DFT results

compound	space group	theory	volume [Å³ per atom]	experiment
hexagonal CaPd2H2	P6/mmm	r2SCAN	13.2	-
rhombohedral UTc2	R-3m	r2SCAN	17.8	-
orthorhombic Cs2PdAuI5	Pmm2	r2SCAN+rVV10	40.2	-
rhombohedral SrGaSbO	R3m	r2SCAN	23.7	-
tetragonal InBF4	I41/amd	r2SCAN+rVV10	14.6	InBF4 (Pnma): volume = 16.09 Å³/atom (diffraction)
tetragonal CuZn2GaS4	I-42m	r2SCAN	19.1	volume = 19.03 Å³/atom (299 K, diffraction)
cubic LiRuCuSi	F-43m	PBEsol	11.5	-
BiCdO2I	Cmc21	vdW-DF3-opt2	22.8	-
hexagonal Ba2IrPtBr	P-6m2	r2SCAN+rVV10	30.2	-
NdNiAs	P63/mmc	r2SCAN	19.5	-
monoclinic Ga2SnI4	C2/m	r2SCAN+rVV10	35.8	-
hexagonal LaAuSb	P-6m2	r2SCAN	27.4	LaAuSb (P63/mmc): volume = 26.13 Å³/atom (295 K, diffraction)
L12 LuPd3	-	r2SCAN	16.6	volume = 16.43 Å³/atom (diffraction)
monoclinic Cs2GeTe2S	C2/m	r2SCAN+rVV10	41.0	-
rhombohedral CsSiI3	R3m	r2SCAN+rVV10	40.7	-
trigonal NaLi2Bi3	P-3m1	r2SCAN	26.2	-
cubic LiCuBe2	Fm-3m	PBEsol	9.6	-
orthorhombic SnBr2	Pnma	r2SCAN+rVV10	31.2	-
CsCl-type ThTe	-	r2SCAN+rVV10	28.4	volume = 28.27 Å³/atom (diffraction)
monoclinic K2AuOH	P21/m	r2SCAN	23.1	-
BiInO3	Pnma	r2SCAN	13.7	volume = 13.99 Å³/atom (diffraction)
tetragonal LiMnTe2	P4/mmm	r2SCAN	23.5	-
GaAlCl4	I41/a	r2SCAN+rVV10	25.9	-
monoclinic RbNbMoO6	Cm	r2SCAN	15.3	-